Computed values

When MgInGa$_4$Se$_8$ in F-43m is calculated with DFT-r2SCAN, the lowest optical phonon frequency at Γ (imaginary shown as negative) is 50.49 cm-1.
When MgSc3Co2 in P4/mmm is calculated with DFT-PBEsol, the spin polarisation in the vicinity of the Fermi level is 9.63 %.
When BiSc$_3$S$_2$Te$_4$ in R3m is calculated with HSE06+D3(BJ), the calculated lowest direct bandgap is 1.743 eV and the hole effective mass (harmonic mean over directions) is 0.293 mₑ.
We ran DFT-r2SCAN on Ag$_5$Sn in P-62m (+2% biaxial strain in the (0001) plane) and found that its DOS within ~0.2 eV of E$_F$ is 0.324 states/eV per atom and its average in-plane stress (σ$_{xx}$ + σ$_{yy}$)/2 (tensile > 0) is 2.833 GPa.
We ran HISS on InB$_3$N$_4$ in Cm and found that its calculated band gap E$_g$ is 2.9 eV.
We ran GFN1-xTB (tight binding) on PbSe2 in I4/mcm (+1.5% biaxial strain in the (001) plane, other dimensions held) (remark: without LO-TO splitting) and found that its highest optical phonon frequency at Γ is 294 cm-1.
When Ag$_5$Al in P4/mmm (at 1.5 GPa) is calculated with r2SCAN+SOC, the atomic volume is 17 Å3/atom.
When MgGeN$_2$ in R-3m (+1% uniaxial strain along [11-20], other dimensions held) is calculated with DFT-PBEsol, the average nearest-neighbour interatomic distance is 2.077 Å, the shortest bond length from Ge to its first coordination sphere is 2.036 Å and the largest Ge–ligand distance in the first coordination shell is 2.052 Å.
When LaYO$_2$ in R-3m is calculated with HISS, the calculated band gap E$_g$ is 0.0 eV.
When ZnGeO$_3$ in C2/c is calculated with DFT-r2SCAN, the crystal density is 5.525 g/cc, the average nearest-neighbour interatomic distance is 1.799 Å, the a is 9.752 Å, the lattice constant b is 9.072 Å, the c is 5.187 Å and the conventional unit-cell parameter β is 103.0 degrees.
We ran DFT-HSE06 on ordered Mg$_{0.75}$Zn$_{0.25}$Te in R-3m and found that its calculated band gap E$_g$ is 0.3 eV.
When YCuOSe in P4/nmm (at 10 GPa) is calculated with DFT-PBEsol, the static dielectric constant is 16.
When D019 Mn$_3$Ge (+2.4% biaxial strain in the (11-20) plane, other dimensions held) is calculated with DFT-r2SCAN, the DOS within ~0.2 eV of E$_F$ is 0.778 states/eV per atom, the spin polarisation in the vicinity of the Fermi level is -42.43 %, the largest local spin magnetic moment μ$_{spin}$ is 3.733 μ_B, the strain energy is 7.354 meV per atom and the average in-plane stress (σ$_{xx}$ + σ$_{yy}$)/2 (tensile > 0) is 3.290 GPa. When unstrained Mn3Ge (hexagonal, breathing kagome, P63/mmc) is measured, the ordered moment is 2.2 μB (for Mn, 10 K, polarized neutron diffraction).
When CIN in R3m (at 3 GPa) is calculated with PET-MAD-S 1.6+D3(BJ) (machine-learned potential), the lowest optical phonon frequency at Γ (imaginary shown as negative) is 153.7 cm-1.
We ran PET-MAD-S 1.6 (machine-learned potential) on Pd2B in Pnnm and found that its lowest optical phonon frequency at Γ (imaginary shown as negative) is 106.1 cm-1.
We ran rSCAN on Ta$_3$W in P4/mmm and found that its DOS within ~0.2 eV of E$_F$ is 1.025 states/eV per atom and its average band velocity magnitude at E$_F$ is 5.925 10⁵ m/s.
When Cr$_2$AlGaS$_6$ in Cm is calculated with DFT-HSE06, the largest local spin magnetic moment μ$_{spin}$ is 2.977 μ_B.
When Pb$_3$SnS$_4$ in R-3m is calculated with HSEsol+SOC (remark: doubtful: the gap is so narrow that the bands may be crossed or inverted), the calculated band gap E$_g$ is 0.1 eV.
We ran PBEsol+U on ZnCd$_3$STe$_3$ in R3m and found that its electron effective mass is 0.07 mₑ.
When Ta$_3$In$_3$Al$_2$ in P-62m is calculated with optB88-vdW, the DOS within ~0.2 eV of E$_F$ is 0.518 states/eV per atom.
We ran DFT (LDA) on TiV$_2$SnS$_8$ in P2/m (remark: doubtful: it includes the strain energy of another functional's geometry) and found that its formation enthalpy is -0.9 eV/atom.
We ran DFT-HSE06 on CaRhNiGe$_2$ in I-4m2 (on the lattice of CaRhNiSi2) and found that its calculated band gap E$_g$ is 0.0 eV.
When BeZn2S2Se in P3m1 is calculated with DFT-PBEsol (remark: without LO-TO splitting), the highest optical phonon frequency at Γ is 583 cm-1.
We ran DFT (LDA) on MnAl2S2Se2 in P1 and found that its atomic volume is 22 Å3/atom.
We ran rVV10 on Na2Ga2S3Se in R3m and found that its atomic volume is 27 Å3/atom.
We ran EAM (force field) on Ta$_5$Mo$_2$ in I4/mmm and found that its stiffness matrix element C44 is 92.15 GPa, its Poisson's ratio (Voigt–Reuss–Hill average) is 0.334, its longitudinal sound speed in the polycrystalline material is 4.513 km/s, its speed of sound (shear waves, polycrystal) is 2.251 km/s and its Debye temperature from elastic constants is 291.0 K.
When MgFeO2 in P4/mmm is calculated with SOGGA, the formation enthalpy is -1.8 eV/atom.
We ran DFT-HSE06 on Ti$_2$ZnAl$_3$ in P6$_3$/mmc and found that its lowest optical phonon frequency at Γ (imaginary shown as negative) is 87.87 cm-1.
We ran PBEsol+SOC on Mo$_3$Rh$_2$Co in P-6m2 (at 2 GPa) and found that its net magnetic moment μ is 0.1 Bohr magnetons per atom.
We ran rSCAN on SiSSe in I2$_1$2$_1$2$_1$ and found that its formation enthalpy is -0.6 eV/atom.
We ran evGW0@r2SCAN on ordered Cs$_{0.5}$Li$_{0.5}$I in P4/nmm (+3% uniaxial strain along [001]) and found that its calculated band gap E$_g$ is 5.8 eV.
When Mo$_4$W$_5$ in P-3m1 is calculated with rMS-RPBEl, the atomic volume is 16 Å3/atom.